We ran HSE06 on the strontium lanthanum aluminum germanide SrLa2Al2Ge4 (P-1, #2) (P-1 order) and found that its computed band gap is 0.00 eV.

When α-CF4 is calculated with rVV10, the computed band gap is 8.99 eV.

We ran TM on In5AsSb4 (R-3m, #166) (at 6 GPa) and found that its computed band gap is 0.00 eV.

We ran HSE06+D3 on C10H12N2O8S2 (P-1, #2) (+1% biaxial strain in the (001) plane) and found that its computed band gap is 5.14 eV.

We ran GW (G₀W₀@r2SCAN) on the gallium bromide GaBr2 (C2/m, #12) (at 6 GPa) and found that its computed band gap is 4.35 eV.

When the Zr-Ta-Nb compound ZrTaNb6 (Amm2, #38) (+2.4% shear strain between [001] and [010]) is calculated with HISS, the computed band gap is 0.00 eV.

When C2H8CaN2O4Te2 (P2_1/c, #14) (at 8 GPa) is calculated with LDA, the computed band gap is 2.72 eV.

When C4H12Br4FeAs (F-43m, #216) (at 3 GPa) is calculated with GW (G₀W₀@HSE06), the computed band gap is 4.58 eV.

When La4SiGeBr4 (P2/m, #10) (+1.2% shear strain between [100] and [010]) is calculated with B1WC, the computed band gap is 0.95 eV.

We ran LDA on the Pu-Mn compound PuMn2 (P6_3/mmc, #194) (remark: doubtful) and found that its computed band gap is 0.00 eV.

When Se2S (P2_1, #4) (at 2 GPa) is calculated with DD-r2SCANH, the computed band gap is 1.99 eV.

When ZnBeCu4Ge2Se6Te2 (Pm, #6) is calculated with HSE06, the computed band gap is 0.48 eV.

When the Ni-Sn compound Ni3Sn4 (C2/m, #12) is calculated with HSEsol, the computed band gap is 0.00 eV. Measurements on it find a band gap of 0 eV (metallic, no gap).

When the zinc vanadium oxide Zn3V2O8 (R-3m, #166) is calculated with r2SCAN, the computed band gap is 3.06 eV. In the lab, Zn3V2O8 (Cmce) shows a band gap of 2.96 eV (powder, UV-vis absorption edge with integrating sphere).

When CuAg2NTe4 (P-42_1m, #113) is calculated with r2SCAN, the computed band gap is 0.00 eV.

When FeCd2O3Cl (P4/nmm, #129) is calculated with optB88-vdW, the computed band gap is 0.00 eV.

We ran DD-RSH-CAM on the cesium magnesium bismuth chloride CsMgBiCl6 (P312, #149) (at 3 GPa) and found that its computed band gap is 6.18 eV.

We ran HSE06 on Zn4S3Te (R3m, #160) (at 6 GPa) and found that its computed band gap is 1.32 eV.

We ran r2SCAN on the Ta-Mo-Pt compound Ta2MoPt (P4/mmm, #123) and found that its computed band gap is 0.00 eV.

When the tungsten molybdenum rhenium selenide W2MoReSe8 (Imm2, #44) (+2% biaxial strain in the (010) plane) is calculated with optB88-vdW, the computed band gap is 0.00 eV.

We ran HSE06 on ZrMg2GeO6 (R3, #146) and found that its computed band gap is 6.00 eV.

When Mg2Pb3S3Se2 (R-3m) is calculated with LDA (VWN)+SOC, the computed band gap is 0.33 eV.

We ran r2SCAN+rVV10 on YNi4B (P6/mmm) (at 10 GPa) and found that its computed band gap is 0.00 eV. Experimentally, YNi4B (P6/mmm) at ambient pressure has a band gap of 0 eV (a metal, no gap).

We ran r2SCAN on In6N4PAs (P3m1) (at 6 GPa) and found that its computed band gap is 0.00 eV.

We ran r2SCAN on the iron aluminum germanide Fe9Al2Ge (P-3m1, #164) and found that its computed band gap is 0.00 eV.

When SiC2N4 (Pn-3m, #224) (+3% biaxial strain in the (001) plane) is calculated with DSH (remark: doubtful: the step to a band edge, which was taken from another method's bands, may not hold here), the computed band gap is 7.49 eV.

We ran SCAN on Fe3C (P6322) (-2.25% biaxial strain in the (0001) plane, other dimensions held) and found that its computed band gap is 0.00 eV. In the lab, unstrained Fe3C (Pnma) shows a band gap of 0 eV (a metal, no gap).

We ran N12-SX on B2 NiO (remark: not the ground state) and found that its computed band gap is 0.00 eV. In the lab, NiO (rock salt, Fm-3m) shows a band gap of 3.7 eV.

When Gd3Co2Zn (P4/mmm) is calculated with HISS, the computed band gap is 0.00 eV.

When the cesium sodium telluride Cs3NaTe4 (Immm, #71) (+1.6% uniaxial strain along [001], other dimensions held) is calculated with HSE06, the computed band gap is 1.08 eV.

When the Ag-Pd-Al compound Ag2PdAl3 (P3m1, #156) is calculated with WC, the computed band gap is 0.00 eV.

When Pb3Sn3S2Te4 (Pm, #6) (-0.5% uniaxial strain along [100]) is calculated with HSE06, the computed band gap is 0.34 eV.